With revTPSS, we obtain for trigonal Ta2NbCo9 (P-3m1) (at 5 GPa) a mean density of states in a window of roughly ±0.4 eV centred on E_F of 0.906 states/eV per atom.

Calculations on a 2D form of ordered Hf0.5Ti0.5S3 (in-plane ε_xx = ε_yy = +2%) with GGA-PBEsol yield a calculated bandgap of 0.59 eV.

Calculations on Mg3ZnS3Se (Pm) with GGA-PBEsol yield a volume of 22.5 Å3/atom.

With GGA-PBEsol, we obtain for monoclinic ordered AlP0.2As0.8 (Cm) a hole eff. mass (directional harmonic avg.) of 0.256 m₀.

As measured, Ta (P-421m) has a volume of 18.41 Å³/atom (diffraction). Calculations on face-centered cubic Ta with r²SCAN yield a volume of 18.7 Å3/atom.

As measured, CaSO4 (Cmcm) has a formation enthalpy of -1434.5 kJ/mol (298 K, anhydrous). With GGA-PBE, we obtain for orthorhombic CaSO4 (Pmn2_1) (remark: doubtful: it includes the strain energy of another functional's geometry) a heat of formation of -2.14 eV/atom.

Calculations on orthorhombic K4Sb2O5 (Amm2) (under uniaxial strain of -2.4% in the [001] direction) with GGA-PBE yield an a of 6.500 angstrom, a lattice constant b of 3.907 angstrom, a cell length c of 18.47 angstrom, a ρ_calc of 3.397 g/cc, an average nearest-neighbor distance of 2.244 angstrom and a smallest first-neighbour distance of potassium of 2.664 angstrom.

With revPBE, we obtain for orthorhombic KLuZr2O6 (Pmm2) (remark: doubtful: it includes the strain energy of another functional's geometry) a heat of formation of -2.96 eV/atom.

Calculations on cubic Laves phase ScAl2 (biaxial ε_∥ = +3%, (001) plane) with GGA-PBEsol yield a mean density of states in a window of roughly ±0.2 eV centred on E_F of 0.630 states/eV per atom, an E_strained − E_unstrained of 20.56 meV atom⁻¹ and an average of the two in-plane principal stresses (tension taken as positive) of 5.775 GPa.

Calculations on rhombohedral CoNi4Si10 (R-3m) (uniaxial strain ∥ [0001]: -3%, transverse dimensions constant) with GGA-PBE yield a mean density of states in a window of roughly ±0.4 eV centred on E_F of 0.232 states/eV per atom, an E_strained − E_unstrained of 10.94 meV atom⁻¹ and a stress along the uniaxial loading direction (positive for tension) of -9.150 GPa.

With r²SCAN, we obtain for orthorhombic Pb2HfSnO6 (Pmm2) (+2% biaxial (010) strain at constant perpendicular cell length) a calculated bandgap of 3.12 eV.

Calculations on rhombohedral NiW (R-3m) (in the NiFe lattice) with GGA-PBE yield a net magnetic moment μ of 0.00 Bohr magnetons per atom.

With CHGNet 0.3.0 (machine-learned potential), we obtain for hexagonal Ti3C2Si (P6_3/mmc) (biaxial ε_∥ = -3%, (0001) plane) an E_strained − E_unstrained of 15.76 meV atom⁻¹ and an average of the two in-plane principal stresses (tension taken as positive) of -7.519 GPa.

With DFT-LDA, we obtain for clinopyroxene CaMgSi2O6 (biaxial ε_∥ = +2%, (001) plane) an average electron effective mass of 0.45 m₀.

With GGA-PBE, we obtain for rhombohedral CdSnO3 (R32) a heat of formation of -1.38 eV/atom.

Calculations on trigonal CoPd (P3m1) (biaxial ε_∥ = +1%, (11-20) plane) with MEAM (force field) yield an E_strained − E_unstrained of 2.729 meV atom⁻¹ and an average of the two in-plane principal stresses (tension taken as positive) of 3.338 GPa.

With PBE+D3(BJ), we obtain for monoclinic ZrTi2SnS8 (C2/m) (under uniaxial strain of -1.5% in the [100] direction) a mean density of states in a window of roughly ±0.4 eV centred on E_F of 0.160 states/eV per atom, an E_strained − E_unstrained of 0.732 meV atom⁻¹ and a stress along the uniaxial loading direction (positive for tension) of -0.668 GPa.

With GGA-PBE, we obtain for rhombohedral ordered GaP0.2As0.8 (R3m) (biaxial ε_∥ = +1%, (0001) plane) an E_strained − E_unstrained of 1.913 meV atom⁻¹ and an average of the two in-plane principal stresses (tension taken as positive) of 1.442 GPa.

With PBE+D3, we obtain for NaAlS2 (I41/amd) an average electron effective mass of 0.57 m₀.

With GGA-PBEsol, we obtain for monoclinic NiP2 (C2/c) (+1.6% biaxial (100) strain at constant perpendicular cell length) an E_strained − E_unstrained of 10.29 meV atom⁻¹ and an average of the two in-plane principal stresses (tension taken as positive) of 7.073 GPa.

Calculations on ScMoMnCo (P4mm) with DFT-LDA yield a mean density of states in a window of roughly ±0.2 eV centred on E_F of 1.095 states/eV per atom, a mean magnitude of the group velocity on the Fermi surface of 1.684 10⁵ m/s, a degree of spin polarisation around E_F of 41.05 % and a max. atomic spin moment m_s of 0.712 Bohr magnetons.

Calculations on tetragonal MnCoPd3Ni3 (P4mm) (under uniaxial strain of +2% in the [001] direction) with PET-OMat-S (machine-learned potential) yield a volume of 13.0 Å3/atom.

Calculations on MgZrTiO5 (Amm2) (+1.5% shear strain between [100] and [010]) with r²SCAN yield an average nearest-neighbor distance of 1.961 angstrom, a smallest first-neighbour distance of titanium of 1.808 angstrom and a maximum distance from Ti to its first-shell neighbors of 2.172 angstrom.

With vdW-DF, we obtain for gamma-Si3N4 (Fd-3m) an E − E(P63/m) of 166.0 meV atom⁻¹.

Calculations on hexagonal VMnFe4 (P6_3mc) with SevenNet-0 (machine-learned potential) yield a volume of 11.7 Å3/atom.

When unstrained NaF (Fm-3m) is measured, the highest zone-centre phonon is 250.5 cm⁻¹. With vdW-DF-cx, we obtain for rock-salt NaF (Fm-3m) (under uniaxial strain of +1% in the [110] direction) (remark: without LO-TO splitting) a highest optical phonon frequency at Γ of 242 cm⁻¹.

Calculations on B2 CoAl (Pm-3m) (biaxial ε_∥ = +0.5%, (001) plane) with CHGNet 0.3.0 (machine-learned potential) yield a wavenumber of the lowest-lying optical phonon at the Brillouin zone centre (negative if imaginary) of 205.2 cm⁻¹.

With GGA-PBEsol, we obtain for trigonal AsGaN2 (P3m1) (in the InGaN2 lattice) a wavenumber of the lowest-lying optical phonon at the Brillouin zone centre (negative if imaginary) of 90.90 cm⁻¹.

Experimentally, MnPdGe (P-62m) has a = 6.645 Å. With GGA-PBE, we obtain for MnPdGe (P-62m) (spins alternating (0001) planes) an a of 6.648 angstrom, a cell length c of 3.616 angstrom, a ρ_calc of 8.423 g/cc and an average nearest-neighbor distance of 2.567 angstrom.

Calculations on rhombohedral In3ScO6 (R3) (sheared by +4.5% between the [1-100] and [11-20] axes) with GGA-PBE yield an E_strained − E_unstrained of 5.304 meV atom⁻¹ and a stress in shear of 2.928 GPa.

Calculations on cubic ScAg3C (Pm-3m) with MACE-MPA-0 (machine-learned potential) yield a heat of formation of 0.60 eV/atom.

With DFT-LDA, we obtain for hexagonal MoP (P6_3/mmc) (at 10 GPa) a mean density of states in a window of roughly ±0.4 eV centred on E_F of 0.395 states/eV per atom.